DFT results

Calculations on intermetallic LaRhGa6 (P4/mmm) with HSE03 yield a computed band gap E_g of 0.0 eV. With PBEsol, we obtain for YNbO4 (P2/c) (at 5 GPa) a computed minimum direct energy gap of 3.764 eV. Measurements on YNbO4 (C2/c) at ambient pressure find an optical gap of 4.3 eV (luminescence excitation spectrum). Calculations on intermetallic Co4Ni2Al3In3 (I4/mmm) with AM05 yield a near-Fermi-level density of states (DOS, window half-width ≈ 0.4 eV) of 0.636 states/eV per atom, a spin polarization ratio near the Fermi energy of 2.23 % and a maximum atom-resolved spin moment of 0.442 μ_B. With r2SCAN+SOC, we obtain for In2Ga2Se3S (Pm) an atomic volume of 30 Å³/atom. With HSE06, we obtain for intermetallic FeCo2Ga (Fm-3m) (biaxially strained by +0.8% in the (001) plane) a computed band gap E_g of 0.0 eV. In experiments on unstrained FeCo2Ga (Fm-3m), the band gap is 0 eV (metallic, no gap). Calculations on intermetallic Hf2Mo (Cmcm) (+1% axial strain in the [010] direction) with v2-sregTM yield a near-Fermi-level density of states (DOS, window half-width ≈ 0.2 eV) of 1.133 states/eV per atom. Calculations on Sn3SiS4Te4 (P1) with HSE06+D3(BJ) yield an atomic volume of 30 Å³/atom. Calculations on ScGe2 (scandium germanide) (Cmcm) (biaxially strained by +2% in the (001) plane) with HSE06 yield an atomic volume of 19 Å³/atom. Calculations on tetragonal scheelite BiVO4 (I41/a) with PBEsol yield a D_calc of 7.125 g cm⁻³, a mean nearest-neighbour distance of 1.840 Å, a lattice constant a of 5.107 Å, a cell length c of 11.58 Å and an average of the 8 shortest interatomic distances from the Bi site of 2.441 Å. As measured, BiVO4 (I41/a) has a = 5.147, c = 11.722 Å (tetragonal scheelite type). As measured, BiVO4 (pucherite, Pbcn) has a density of 6.57 g/cm³. Calculations on Rb5ClI4 (Immm) with r²SCAN (remark: without LO-TO splitting) yield a highest Γ-point phonon frequency of 115 cm⁻¹. With PBEsol+DMFT, we obtain for CaMn2As2 (calcium manganese arsenide) (P-3m1) (biaxially strained by +1% in the (0001) plane) (remark: not the ground state) a highest long-lived on-site d-electron moment in the paramagnetic (PM) phase of 4.080 μ_B and a max. d-shell μ_inst of 4.157 μ_B. Calculations on HgZnCuBS4 (I-4) with PBEsol (remark: doubtful) yield an ε_∞ (isotropic average) of 9.007 and a direction-averaged n(0) of 3.001. Calculations on MgAg2HfTe4 (I-42m) with PET-MAD-S 1.6 (machine-learned potential) yield an elastic constant C44 of 9.33 GPa, a largest normal-mode wavenumber at the simulation cell's Brillouin-zone center of 233.1 cm⁻¹, a polycrystalline Poisson's ratio ν (Hill average) of 0.426, an isotropic aggregate V_P of 2.968 km s⁻¹, a shear sound speed (polycrystalline) of 1.068 km s⁻¹ and a Debye temperature from elastic wave velocities of 112.2 K. With HSE12s, we obtain for intermetallic CrMo3Ru2 (R-3m) an atomic volume of 14 Å³/atom. Calculations on CdCuAgSiS4 (I-4) with PET-MAD-S 1.6+D3(BJ) (machine-learned potential) yield a lowest q = 0 optical phonon frequency ν_opt (minus sign if imaginary) of 40.54 cm⁻¹, a mean phonon thermal conductivity κ_ph at a temperature of 300 K of 0.858 W m⁻¹ K⁻¹, a lattice contribution to the thermal conductivity normal to the c axis at 300 K of 0.921 W m⁻¹ K⁻¹, a c-axis κ_lat at 300 K of 0.732 W m⁻¹ K⁻¹ and an average lattice thermal conductivity of the isotopically pure crystal at 300 K of 0.861 W m⁻¹ K⁻¹. With PET-OMat-S+D3(BJ) (machine-learned potential), we obtain for Ba2AlNbO6 (barium aluminum niobium oxide) (Fm-3m) (-2.4% axial strain in the [111] direction) a strain energy of 7.131 meV atom⁻¹ and a longitudinal stress in uniaxial tension (+) or compression (−) of -7.457 GPa.